## dhcp Al in P63/mmc
PBE results
volume: 17 Å³ per atom
measured: Al (Fm-3m): volume 16.60 Å³/atom (diffraction)

## CsTlIBr2 in P4/mmm
LDA results
volume: 39 Å³ per atom

## HgCdSSe in P3m1
PET-OMat-S (machine-learned potential) results
volume: 28 Å³ per atom

## Cd2HgSeTe2 in P3m1
PBEsol results
volume: 32 Å³ per atom

## rock-salt HfC in Fm-3m
optB88-vdW results
volume: 13 Å³ per atom

## In3GaBi4 in I-42m
PBEsol results
volume: 28 Å³ per atom

## B2 AlPt in Pm-3m
LDA results
volume: 14 Å³ per atom

## rock-salt TaC in Fm-3m
PBEsol results
volume: 11 Å³ per atom
measured: volume 11.04 Å³/atom (diffraction)

## NbTaAsP in Pc
PBE results
volume: 17 Å³ per atom

## KCaCO3F in P-6m2
vdW-DF-cx results
volume: 14 Å³ per atom
measured: volume 14.32 Å³/atom (293 K, diffraction)

## Sn2TiSe6 in C2/m
PBE+D3(BJ) results
volume: 24 Å³ per atom

## fcc Pd
PBEsol results
volume: 15 Å³ per atom
measured: volume 14.71 Å³/atom (diffraction)